formula  symmetry  system  functional  remark  result  observed
NbIr (101) surface  P4/mmm, tetragonal  film thickness 9.1 Å  r2SCAN  doubtful: the cell's symmetry or starting geometry may have kept it from a lower structure  vertical distance between the film's topmost and bottommost nuclei 6.841 Å; shortest interatomic distance 2.692 Å  -
VSnS₂Se₂  Cm, monoclinic  I at the Se position (next to 1 Sn and 2 V), 1 of 12 replaced  r2SCAN+D3(BJ)  -  a 13.43 Å; cell length b 3.589 Å; lattice parameter c 6.403 Å; mean dopant-site bond length (CN = 3) 3.011 Å; relative change in volume per atom 3.059 %  -
Ru₂SbAsS₂  P2₁, monoclinic  -  r2SCAN  -  V/N 17.5 A^3/atom  -
MgCdZn₈Te₁₀  P1, triclinic  neutral H interstitial defect, 40-atom simulation cell  PBEsol  doubtful  computed widest band gap in the vicinity of the Fermi level 0.725 eV  -
perovskite InCrO₃ (001) surface  -  film thickness 7.7 Å  PBEsol+SOC  not the ground state; doubtful: it includes the strain energy of another functional's geometry  surface formation energy 1.55 J/m2  -
Co₃AgCu₃ (112̄0) surface  R3m, rhombohedral  film thickness 5.1 Å  PBEsol  -  DOS within ~0.2 eV of E_F 0.741 states/eV per atom; spin polarization P close to the Fermi level -51.48 %; highest spin moment of any atom 1.852 μ_B  -
sudovikovite (platinum diselenide)  -  -  LDA  -  V/N 19.2 A^3/atom  volume = 20.18 Å³/atom (diffraction)
yttrium disilicide  P6/mmm, hexagonal  Pd at the Si position, 1 of 16 replaced  HSE06  -  substitutional energy -3.47 eV  -
Ga4NP3  R3m  Si substituting for P (site 2 of 3), 1 in 12  HSE06  -  computed HOMO-LUMO gap 0.000 eV  -
Hf₄Co₇Ge₆  Im3̄m, cubic  Ni at the Co position (6-fold site), 1 of 14 replaced  HSE06  -  substitutional energy -0.38 eV  -
HfZrAuAg (110) surface  P4mm, tetragonal  film thickness 9.8 Å  SCAN+rVV10  doubtful: it includes the strain energy of another functional's geometry  surface formation energy 1.81 J/m2  -
AgCoF4  P2/m  Zn substituting for Co, 1 in 4  HSE06  -  net μ_spin per cell 3 μ_B; highest spin moment of any atom 3.267 μ_B  -
Nb₂MoZn (110) surface  P4/mmm, tetragonal  film thickness 11.5 Å  r2SCAN  -  workfunction 4.70 eV  -
BaTa₂Se₂S₄  Cm, monoclinic  -  PBEsol  doubtful: the cell and its end members may not have kept one structure  mixing energy relative to BaTa₂S₆ and BaTa₂Se₆ in the C2/m structure -10.68 meV/atom  -
V₇Al  Cmmm, orthorhombic  neutral vacant vanadium site (next to 2 Al and 6 V), 32-atom simulation cell  HSE06  -  DOS within ~0.4 eV of E_F 0.878 states/eV per atom  -
Ti₃GaN (101) surface  P4/mbm, tetragonal  film thickness 13.5 Å  LDA  doubtful: it includes the strain energy of another functional's geometry  surface formation energy 2.62 J/m2  -
GdScSb  P4/nmm, tetragonal  -  PBEsol  -  DOS within ~0.2 eV of E_F 0.895 states/eV per atom; spin polarization P close to the Fermi level -36.81 %; highest spin moment of any atom 6.885 μ_B  -
Ti₂MnIn (110) surface  P4/mmm, tetragonal  film thickness 8.5 Å  MACE-MPA-0 (machine-learned potential)  -  surface formation energy 1.62 J/m2  -
corundum-type titanium(III) oxide  R3̄c, rhombohedral  Y at the Ti position, 1 of 16 replaced  PBEsol  -  DOS within ~0.4 eV of E_F 0.542 states/eV per atom  -
Cd₄ZnSeTe₄  Cm, monoclinic  -  r2SCAN  -  a 14.94 Å; cell length b 4.509 Å; lattice parameter c 11.04 Å  -
K7NaO4  Imm2  -  HSE06  -  ρ_calc 2.030 g/cm³; mean nearest-neighbour (NN) spacing 2.535 Å; a 8.230 Å; cell length b 8.664 Å; lattice parameter c 8.274 Å; average bond length from K to its 3 closest atoms 2.652 Å  -
SrPt₆Ga₄  P6̄m2, hexagonal  Pb at the Ga position (9-fold site), 1 of 12 replaced  vdW-DF-cx  doubtful: it includes the strain energy of another functional's geometry  substitutional energy 2.52 eV  -
TiPdGe  P-62m  -  r2SCAN-L  doubtful: the average over energy may be far from the value at the Fermi level itself, and can even change the other way  DOS within ~0.4 eV of E_F 0.631 states/eV per atom  -
WCrMn₄  F4̄3m, cubic  Fe at the W position, 1 of 4 replaced  PBEsol  -  a 6.470 Å; mean dopant-site bond length (CN = 16) 2.669 Å; relative change in volume per atom -1.612 %  -